PBE gives cubic Co (Fm-3m, cubic) a density of states within about 0.2 eV of the Fermi level of 1.169 states/eV per atom, a mean Fermi velocity of 3.758 10⁵ m/s, a spin polarisation near the Fermi level of -73.74 % and a largest spin moment on one atom of 1.741 μB. In the lab, Co (cubic close-packed (fcc), nanocrystalline, Fm-3m) shows an ordered moment of 1.8 μB (film, 21.6 nm, for Co, 300 K, SQUID magnetometry).

LDA gives a (010)-oriented surface of orthorhombic CoVSi (Pnma, orthorhombic) (film 5.3 angstroms in thickness) a density of states within about 0.2 eV of the Fermi level of 1.454 states/eV per atom.

revPBE predicts that a (110)-oriented surface of W (film 11.3 angstroms in thickness) has a density of states within about 0.2 eV of the Fermi level of 0.682 states/eV per atom.

r2SCAN gives a (100)-oriented surface of monoclinic Mo3Nb2 (C2/m, monoclinic) (film 6.5 angstroms in thickness) a density of states within about 0.2 eV of the Fermi level of 1.121 states/eV per atom.

PBE predicts that a (11-20)-oriented surface of hexagonal CdAu (P-6m2, hexagonal) (film 10.6 angstroms in thickness) has a density of states within about 0.2 eV of the Fermi level of 0.338 states/eV per atom.

r2SCAN gives MnP-type CrP (Pnma, orthorhombic) a density of states within about 0.2 eV of the Fermi level of 0.783 states/eV per atom.

PBEsol predicts that a (101)-oriented surface of tetragonal Ru3Ta2Ti (P4/mmm, tetragonal) (film 11.6 angstroms in thickness) has a density of states within about 0.2 eV of the Fermi level of 0.795 states/eV per atom.

PBE gives a (001)-oriented surface of rock-salt InN (Fm-3m, cubic) (film 4.6 angstroms in thickness) a density of states within about 0.2 eV of the Fermi level of 0.098 states/eV per atom.

PBE predicts that the (11-20) surface of CoCu (P-6m2) (7.4 Å film) has a density of states within about 0.2 eV of the Fermi level of 1.084 states/eV per atom, a spin polarisation near the Fermi level of -67.72 % and a largest spin moment on one atom of 1.860 μB.

PBE gives a (001)-oriented surface of monoclinic Co4Ir (C2/m, monoclinic) (film 5.4 angstroms in thickness) (remark: doubtful) a density of states within about 0.2 eV of the Fermi level of 1.380 states/eV per atom.

LDA gives fluorite-type CoSi2 (Fm-3m, cubic) a density of states within about 0.2 eV of the Fermi level of 0.339 states/eV per atom and a mean Fermi velocity of 7.570 10⁵ m/s.

r2SCAN gives a (110)-oriented slab of GaCo (thickness ~12 Å, Al replacing the outermost Ga atoms) a density of states within about 0.2 eV of the Fermi level of 0.533 states/eV per atom.

PBE predicts that a (010)-oriented surface of orthorhombic FeSb2 (Pnnm, orthorhombic) (film 6.4 angstroms in thickness) (remark: doubtful) has a density of states within about 0.2 eV of the Fermi level of 0.649 states/eV per atom.

PBE+D3(BJ) gives a nanosheet of rhombohedral ZrTiNTe2 (R3m, rhombohedral) (1 layer thick) a density of states within about 0.2 eV of the Fermi level of 0.405 states/eV per atom.

PBE predicts that a (0001)-oriented surface of hexagonal Rh3W (P63/mmc, hexagonal) (film 8.8 angstroms in thickness) has a density of states within about 0.2 eV of the Fermi level of 1.161 states/eV per atom.

PBEsol gives a (11-20)-oriented surface of hexagonal SnCdCu2 (P-6m2, hexagonal) (film 8.4 angstroms in thickness) a density of states within about 0.2 eV of the Fermi level of 0.490 states/eV per atom.